scandium gallium nitride (Sc$_2$GaN$_3$) (I4/mmm, no. 139)
functional: GW (G0W0@PBE)
calculated smallest valence-to-conduction band gap at the same k-point: 1.414 eV

AuCu$_2$Ti intermetallic (F$\bar{4}$3m, no. 216)
functional: DFT-PBEsol
enthalpy of formation: -0.18 eV/atom

Heusler FeCo$_2$In, at 3 GPa
functional: DFT-PBEsol
volume per atom: 12.5 Å^3/atom
experiment: FeCo2In (Fm-3m) at ambient pressure: volume 11.67 Å³/atom (diffraction)

W4S3Se5 (Cm), -1.5% biaxial strain in the (100) plane
functional: CHGNet 0.3.0+D3(BJ) (machine-learned potential)
volume per atom: 18.7 Å^3/atom

tungsten molybdenum nitride (WMo$_3$N$_4$) (P$\bar{6}$m2, no. 187), +1% uniaxial strain along [1-100]
functional: DFT (LDA)
density of states within about 0.2 eV of the Fermi energy: 0.356 states/eV per atom
strain energy E$_s$: 1.658 meV/atom
uniaxial stress σ (positive in tension): 5.609 GPa

Si$_2$GeO$_6$ (C222, no. 21), +3% biaxial strain in the (001) plane, other dimensions held
functional: HSE06@PBE
calculated band gap: 5.93 eV

Ti3Ag (Pm-3m), +2% biaxial strain in the (001) plane
functional: DFT-PBE
density: 6.001 g/cm^3
mean nearest-neighbour distance: 2.887 Å
d$_{min}$(Ag–first shell): 2.887 Å
longest Ag bond length in the first coordination shell: 2.955 Å
out-of-plane strain normal to (001): -2.787 %

CoNi2TeO6 (R3)
functional: PET-OMat-S (machine-learned potential)
remark: without LO-TO splitting
ω$_{max}$(Γ): 645 cm-1

Ba3SiO (Pm-3m)
functional: DFT-r2SCAN
enthalpy of formation: -1.32 eV/atom

Ga4TeSeS2, sheet
functional: DFT-r2SCAN
mean nearest-neighbour distance: 2.430 Å
thickness between the outermost atoms: 4.851 Å
a-axis lattice constant: 3.767 Å
cell parameter along the b axis: 6.502 Å
⟨d⟩ from the Ga site to its 4 NNs: 2.451 Å

Mo$_2$SSe$_3$, 2D slab, +0.8% biaxial strain in its plane
functional: HSE06@PBE
calculated band gap: 1.84 eV

FeAlN2O8 (C2)
functional: DFT-PBEsol
largest local magnetic moment (spin contribution): 3.838 Bohr magnetons

In4PSb3 (Pmm2)
functional: PET-MAD-S 1.6 (machine-learned potential)
Hill-averaged shear modulus G$_H$: 22.32 GPa
E$_{VRH}$: 57.83 GPa
Hill-averaged Poisson ratio: 0.295
theoretical Vickers hardness (H$_v$, empirical model): 3.370 GPa
v$_L$ (polycrystal): 3.744 km s⁻¹
S-wave velocity of the polycrystalline material: 2.018 km s⁻¹

CsAlSeTe (Fmmm, no. 69), +3% uniaxial strain along [010], other dimensions held
functional: optB88-vdW
remark: doubtful
directionally averaged hole effective mass (harmonic mean): 0.624 m₀

rhombohedral graphite (C) (R$\bar{3}$m, no. 166), started as C2/m
functional: PET-OMat-S (machine-learned potential)
remark: doubtful: it includes the strain energy of another functional's geometry
E − E(P63/mmc): -1.34 meV/atom

Au$_3$In$_4$Sn intermetallic (P4mm, no. 99), on the lattice of Cu3In4Sn
functional: PBE+D3(BJ)
mean nearest-neighbour distance: 2.899 Å
mean first-shell distance ⟨R⟩ for the Au site: 3.012 Å

Sr3HfPb2O9 (Cmmm)
functional: DFT-r2SCAN
calculated band gap: 1.10 eV

strontium calcium titanium oxide (SrCaTi$_2$O$_6$) (P4mm, no. 99), +3.6% biaxial strain in the (001) plane, other dimensions held
functional: DFT-PBEsol
remark: doubtful
electron effective mass: 0.67 m₀

RbO$_4$Cl (F$\bar{4}$3m, no. 216), +1.2% biaxial strain in the (001) plane
functional: mBJ
remark: doubtful
directionally averaged hole effective mass (harmonic mean): 5.958 m₀

scheelite SrWO4 (I41/a), at 10 GPa
functional: GW (G0W0@PBEsol)
calculated smallest valence-to-conduction band gap at the same k-point: 6.591 eV

GeBiSbTe4, isolated sheet, strained +2% along both in-plane axes
functional: DFT-PBE
remark: doubtful
E$_{vac}$ − E$_{CBM}$: 4.62 eV

SnGeO$_4$ (Cmmm, no. 65), +0.5% uniaxial strain along [100]
functional: rigid-ion Morse (force field)
volume per atom: 10.7 Å^3/atom

strontium bismuth tantalum oxide (Sr$_2$BiTaO$_6$) (P2$_1$/c, no. 14)
functional: MACE-MPA-0+D3(BJ) (machine-learned potential)
B$_0$: 118 GPa

Mn$_3$FePd$_3$Ni intermetallic (Imm2, no. 44), -3% uniaxial strain along [100]
functional: DFT-PBEsol
remark: not the ground state
density of states within about 0.2 eV of the Fermi energy: 0.824 states/eV per atom
spin polarisation near the Fermi level: -53.63 %
largest local magnetic moment (spin contribution): 3.590 Bohr magnetons
strain energy E$_s$: 3.331 meV/atom
uniaxial stress σ (positive in tension): -2.644 GPa

MnSb (P63/mmc), at 7.5 GPa
functional: MACE-MPA-0 (machine-learned potential)
remark: doubtful: it relaxed to a cell whose proportions differ from the given one's by over 8%
volume per atom: 18.1 Å^3/atom

sodium sulfide (Na$_2$S) (Pnma, no. 62)
functional: DFT-PBE
E − E(Fm$\bar{3}$m): 39.87 meV/atom

hafnium zirconium vanadium oxide (Hf$_2$ZrVO$_8$) (Cmmm, no. 65)
functional: DFT-r2SCAN
longest Zr bond length in the first coordination shell: 2.114 Å

cadmium zinc antimonide (CdZnSb$_4$) (F222, no. 22)
functional: PET-OMat-S (machine-learned potential)
volume per atom: 30.7 Å^3/atom

rhombohedral Bi2Se3 (R-3m)
functional: rev-vdW-DF2
remark: without LO-TO splitting
ω$_{max}$(Γ): 175 cm-1
experiment: highest zone-centre phonon 172 cm⁻¹ (rhombohedral alpha, single crystal, Raman spectroscopy)

Au3Cd (P63/mmc)
functional: DFT-PBE
remark: doubtful
volume per atom: 18.6 Å^3/atom
experiment: Au3Cd (P4/mmm): volume 17.46 Å³/atom (diffraction)

α-Si$_3$N$_4$, +1% uniaxial strain along [1-100]
functional: MACE-MPA-0+D3(BJ) (machine-learned potential)
volume per atom: 10.5 Å^3/atom
experiment: unstrained Si3N4 (P31c): volume 10.49 Å³/atom (diffraction)

chromium molybdenum nitride (CrMoN$_2$) (Cm, no. 8), +2.4% biaxial strain in the (100) plane
functional: DFT-PBE
remark: doubtful: the cells may differ in a second way, such as a distortion that only some of them made, so their differences needn't come from the stated change
density of states within about 0.4 eV of the Fermi energy: 0.558 states/eV per atom